| crystal | space group | method | calculated E_gap [eV] | experiment |
|---|---|---|---|---|
| Ba3Sn2O5S2 | No. 139 | HSE06 hybrid DFT | 1.58 | - |
| Cs2HfTe2Se | No. 20 | r2SCAN meta-GGA | 1.62 | - |
| Ti3Pt3Ge2Si | No. 156 | r2SCAN meta-GGA | 1.09 | - |
| NiCuAl2 | No. 65 | r2SCAN meta-GGA | 0.00 | - |
| Ni2Te | No. 63 | r2SCAN+rVV10 | 0.00 | - |
| Pd5Bi4 | No. 25 | r2SCAN meta-GGA | 0.00 | - |
| Mn4Pd | No. 139 | r2SCAN meta-GGA | 0.00 | - |
| CdI2-type FeI2 | - | r2SCAN+rVV10 | 0.48 | - |
| TlCdO2Cl | No. 12 | HSE06 hybrid DFT | 1.82 | - |
| HgO | No. 138 | HSE06 hybrid DFT | 2.54 | HgO (Pnma): band gap 2.2 eV (at an unstated temperature) |
| tetragonal Sr2NiWO6 | - | r2SCAN+U | 3.22 | band gap 3.17 eV (powder, diffuse reflectance) |
| MoS2 | No. 164 | DFT (PBE) | 0.00 | - |
| La3ZnAlS7 | No. 173 | HSE06 hybrid DFT | 3.30 | - |
| SrCu2O2 | No. 141 | HSE06 hybrid DFT | 3.12 | band gap 3.2 eV (p-type) |
| VCl3 | No. 2 | r2SCAN+U | 1.50 | VCl3 (R-3): band gap 2.08 eV (film, 1 layer, 4.3 K, scanning tunnelling spectroscopy) |
| PdTeCl | No. 62 | HSEsol | 0.69 | - |